First-principles data

## CaNiN (P4/mmm), -0.8% uniaxial strain along [001]
PBEsol+DMFT results
largest screened d-shell local moment in the paramagnetic phase: 0.154 Bohr magnetons
maximum equal-time d-shell moment: 1.021 Bohr magnetons
quasiparticle mass enhancement factor m*/mb: 1.436

## GaNi₆Mn (No. 187)
r2SCAN+rVV10 results
net magnetic moment μ: 0.8 μB per atom

## Mo₅W₄Nb (No. 123)
PBEsol results
bulk modulus: 289 GPa

## Sr3Ca3Pb10 (C2)
r2SCAN results
D_calc: 7.937 g/cm^3
avg. NN distance rNN: 3.282 Å
length of lattice vector a: 8.691 Å
b: 10.75 Å
unit cell dimension c: 10.99 Å
lattice angle β of the conventional cell: 90.68 deg

## Zn₄NbCr (No. 216)
vdW-DF results
D(E) averaged from about 0.2 eV below to about 0.2 eV above EF: 0.379 states/eV per atom
spin polarization P close to the Fermi level: -83.32 %
highest spin moment of any atom: 2.495 Bohr magnetons

## Sn₂IrLiO₆ (No. 146), lattice fixed to that of LiIrPb₂O₆
LDA results
D(E) averaged from about 0.2 eV below to about 0.2 eV above EF: 0.453 states/eV per atom

## Ag₄Si₃ (No. 107)
PBEsol results
D(E) averaged from about 0.2 eV below to about 0.2 eV above EF: 0.343 states/eV per atom

## SnAgSb (No. 216)
PBEsol results
E_form: 0.0 eV/atom

## Al₄GaB₃Sb₈ (No. 8)
SevenNet-0 (machine-learned potential) results
E_form: 0.2 eV/atom

## gold(III) chloride (No. 14)
r2SCAN+D3(BJ) results
length of lattice vector a: 6.471 Å
unit cell dimension c: 6.359 Å
D_calc: 4.857 g/cm^3
avg. NN distance rNN: 2.283 Å
lattice angle β of the conventional cell: 113.0 deg
smallest first-neighbour distance of gold: 2.258 Å
lab value: a = 6.57, b = 11.04, c = 6.44 Å (X-ray cell quoted from Acta Cryst. 11, on the paper's own axes), density = 4.7 g/cm³ (monoclinic, 298 K)

## Ge₁₃SiC₂ (No. 8), uniaxial strain ε = -3% along [001]
HSE06 results
cell volume per atom: 19 Å³ per atom

## ZrTe2 (R-3m)
r2SCAN+D3(BJ) results
cell volume per atom: 31 Å³ per atom